Q: What does PBEsol give for Rb2SeCl6 (space group Fm-3m)?
A: The cell volume per atom is 28 A^3/atom.
Measurements on it find a volume of 27.59 Å³/atom (diffraction).